DFT results

compound  symmetry  case  functional  remark  result  lab value
RhNiF₆  R3̄, no. 148  under biaxial strain of +1.2% in the (0001) plane  HSE06  -  calculated band gap 2.0 eV  -
spinel PbFe₂O₄  -  -  PBEsol+SOC  not the ground state  density of states within about 0.4 eV of the Fermi level 0.778 states/eV per atom; largest spin moment on one atom 3.826 μB; largest orbital moment on one atom, in size 0.038 μB  -
Zn₅S₂Se₂Te  R3m, no. 160  under biaxial strain of +3% in the (101̄0) plane  r2SCAN  without LO-TO splitting  highest zone-center phonon frequency 311 cm-1  -
CsLa₂NaTe₄  P2/m, no. 10  -  evGW@r²SCAN  -  calculated smallest direct gap 2.863 eV  -
Zn3GeAl  P63mc  -  PET-OMat-S (machine-learned potential)  -  volume 16 Å³/atom  -
chalcopyrite AlLiTe₂  -  -  MS-B86bl  -  volume 31 Å³/atom  -
Zn₃SSeTe  Cm, no. 8  shear strain of +2.25% between the [001] and [010] directions  r2SCAN  -  static dielectric constant 10  -
MnTe₂  P6₃/mmc, no. 194  -  vdW-DF2  not the ground state  volume 30 Å³/atom  MnTe2 (Pa-3): volume = 27.89 Å³/atom (diffraction)
SnGeSeTe  P2₁/m, no. 11  -  r²SCAN+rVV10  -  mean distance from Ge to its 3 nearest neighbours 2.677 Å  -
ZrWS₂Se₂  P3m1, no. 156  -  r²SCAN+D3(BJ)  -  formation energy -1.1 eV/atom  -
Sc3Pt2Mg  P4/mmm  -  LDA  -  formation energy -0.9 eV/atom  -
MgO  P4₂/mnm, no. 136  -  PET-OMAD-S (machine-learned potential)  -  elastic constant C44 45.21 GPa; Poisson's ratio (Hill average) 0.358  MgO (rock salt, Fm-3m): Poisson's ratio = 0.184 (293 K, Hill average of single-crystal constants, resonance)
Ag2InSnSb2  R3m  -  HSEsol  -  volume 25 Å³/atom  -
Pt₂CdSi₂  C2/m, no. 12  same cell size and shape as MgPt₂Si₂  HSE06  -  calculated band gap 0.0 eV  -
Cu₄Ti₃Si₂  P6̄2m, no. 189  -  PBEsol  doubtful  resistivity from phonons at 300 K (in the basal plane) 81.36 μΩ cm; resistivity from phonons at 300 K (along c) 67.47 μΩ cm; electron-phonon coupling constant λ 0.271; electrons' mean free path at 300 K 3.954 nm  -
InCuSe₂  P3m1, no. 156  -  PBEsol  -  formation energy -0.3 eV/atom  InCuSe2 (I-42d): formation enthalpy = -200 kJ/mol, or -0.52 eV/atom